Calculated properties

We ran r²SCAN+U, of the electrons alone, at long wavelengths on Ca2CoVO6 (P21/c) and found that its refractive index anisotropy (Δn) is 0.022 and its optical index n is 2.809.
We ran r²SCAN, of the electrons alone, at long wavelengths on Ba3SrHf4O12 (Im-3m) and found that its refractive index anisotropy (Δn) is 0.000 and its optical index n is 2.067.
We ran r²SCAN, of the electrons alone, at long wavelengths on CaTiO3 (R3c) and found that its refractive index anisotropy (Δn) is 0.089 and its optical index n is 2.285. Experiment gives CaTiO3 (perovskite, Pnma) a size of the birefringence of 0.017 (at 589 nm) and a refractive index of 2.34 (mean index).
When Sr2TiGeO6 (Fm-3m) is calculated with PBE0, of the electrons alone, at long wavelengths, the refractive index anisotropy (Δn) is 0.000 and the optical index n is 2.090.
We ran HSEsol, of the electrons alone, at long wavelengths on CsLuHgTe3 (Cmcm) and found that its refractive index anisotropy (Δn) is 0.528 and its optical index n is 2.564.
When Cs2LiTaO4 (Pm-3n) is calculated with PBE0, of the electrons alone, at long wavelengths, the refractive index anisotropy (Δn) is 0.000 and the optical index n is 1.532.
We ran HSE06, on the structure from r²SCAN, of the electrons alone, at long wavelengths on BaRu2O6 (P-31m) and found that its refractive index anisotropy (Δn) is 0.906 and its optical index n is 2.491.
We ran PBEsol+U, of the electrons alone, at long wavelengths on rhombohedral BiFeO3 (R3c) and found that its refractive index anisotropy (Δn) is 0.187 and its optical index n is 2.893. Measurements on BiFeO3 (R3c) find a size of the birefringence of 0.34 (at 550 nm, optically negative, 297 K, retardation measured on an oblique cut). Measurements on BiFeO3 (R3c) find a refractive index of 2.6 (film, at 635 nm, transmission).
When Si2C5 (Pna21) is calculated with r²SCAN, of the electrons alone, at long wavelengths, the refractive index anisotropy (Δn) is 0.741 and the optical index n is 3.647.
We ran HSE06, on the structure from r²SCAN+U, of the electrons alone, at long wavelengths on NiTi2O5 (Cmcm) and found that its refractive index anisotropy (Δn) is 0.105 and its optical index n is 2.193.
When BiInO3 (R3c) is calculated with r²SCANh, of the electrons alone, at long wavelengths, the refractive index anisotropy (Δn) is 0.065 and the optical index n is 2.233.
When Ti3GeO8 (P2) is calculated with HSE06, of the electrons alone, at long wavelengths, the refractive index anisotropy (Δn) is 0.132 and the optical index n is 2.326.
When ScAlCTe (P41) is calculated with r²SCAN, of the electrons alone, at long wavelengths, the refractive index anisotropy (Δn) is 0.017 and the optical index n is 3.047.
We ran r²SCAN, of the electrons alone, at long wavelengths on CsRbHfWO3(BO3)2 (Pna21) and found that its refractive index anisotropy (Δn) is 0.005 and its optical index n is 1.969.
When Cu(BF4)F (P4/n) is calculated with HSE06, on the structure from r²SCAN+U+rVV10, of the electrons alone, at long wavelengths, the refractive index anisotropy (Δn) is 0.073 and the optical index n is 1.462.
When sulvanite Cu3NbTe4 is calculated with r²SCANh, of the electrons alone, at long wavelengths, the refractive index anisotropy (Δn) is 0.000 and the optical index n is 2.848.
When HgZn4Si5As10 (C2) is calculated with r²SCANh, of the electrons alone, at long wavelengths, the refractive index anisotropy (Δn) is 0.015 and the optical index n is 3.288.
We ran HSE06, of the electrons alone, at long wavelengths on CuBSe2 (Pna21) and found that its refractive index anisotropy (Δn) is 0.074 and its optical index n is 2.753.
When La2Al2TeSe5 (Amm2) is calculated with r²SCAN, of the electrons alone, at long wavelengths, the refractive index anisotropy (Δn) is 0.022 and the optical index n is 3.058.
We ran r²SCAN, of the electrons alone, at long wavelengths on TlBiTe2 (R-3m) and found that its refractive index anisotropy (Δn) is 0.275 and its optical index n is 4.823.
When PbCl2-type CaF2 is calculated with r²SCAN, of the electrons alone, at long wavelengths, the refractive index anisotropy (Δn) is 0.004 and the optical index n is 1.527. In the lab, CaF2 (Fm-3m) shows a size of the birefringence of 0.0025 (evaporated film, from columnar microstructure, optic axis normal to film) and a refractive index of 1.43 (typical value).
When CsCdP7 (R3) is calculated with r²SCANh, of the electrons alone, at long wavelengths, the refractive index anisotropy (Δn) is 0.411 and the optical index n is 2.174.
When Na6Be3(BO3)4 (R3c) is calculated with r²SCAN, of the electrons alone, at long wavelengths, the refractive index anisotropy (Δn) is 0.018 and the optical index n is 1.509.
We ran r²SCAN+U, of the electrons alone, at long wavelengths on gamma-WO3 and found that its refractive index anisotropy (Δn) is 0.271 and its optical index n is 2.290. When WO3 (P21/c) is measured, the size of the birefringence is 0.42 (single crystal, 298 K, maximum birefringence, modified Chaulnes method) and the refractive index is 2.5 (single crystal, 298 K, mean of principal indices, modified Chaulnes method).
When Hf2TiO6 (Pbcn) is calculated with r²SCAN, of the electrons alone, at long wavelengths, the refractive index anisotropy (Δn) is 0.093 and the optical index n is 2.255.
We ran r²SCAN, of the electrons alone, at long wavelengths on SmAcBe2O5 (C2) and found that its refractive index anisotropy (Δn) is 0.067 and its optical index n is 2.038.
We ran r²SCAN, of the electrons alone, at long wavelengths on NaBi3S5 (P-1) and found that its refractive index anisotropy (Δn) is 0.426 and its optical index n is 3.143.
When Ca5Ge4Te9 (P-3m1) is calculated with r²SCANh, of the electrons alone, at long wavelengths, the refractive index anisotropy (Δn) is 0.446 and the optical index n is 3.254.
We ran HSEsol, of the electrons alone, at long wavelengths on NaCaBrCl4 (Pnma) and found that its refractive index anisotropy (Δn) is 0.495 and its optical index n is 1.672.
We ran r²SCAN, of the electrons alone, at long wavelengths on diaspore (AlO(OH)) and found that its refractive index anisotropy (Δn) is 0.049 and its optical index n is 1.708. In experiments on it, the size of the birefringence is 0.048 (diaspore, single crystal, at 589 nm) and the refractive index is 1.72 (diaspore, at 589 nm, single value).
When ordered Ge0.75Si0.25S2 (I-4) is calculated with r²SCAN, of the electrons alone, at long wavelengths, the refractive index anisotropy (Δn) is 0.015 and the optical index n is 2.141.
We ran r²SCAN, of the electrons alone, at long wavelengths on Li4LuSc3C2O4 (C2/m) and found that its refractive index anisotropy (Δn) is 0.987 and its optical index n is 2.827.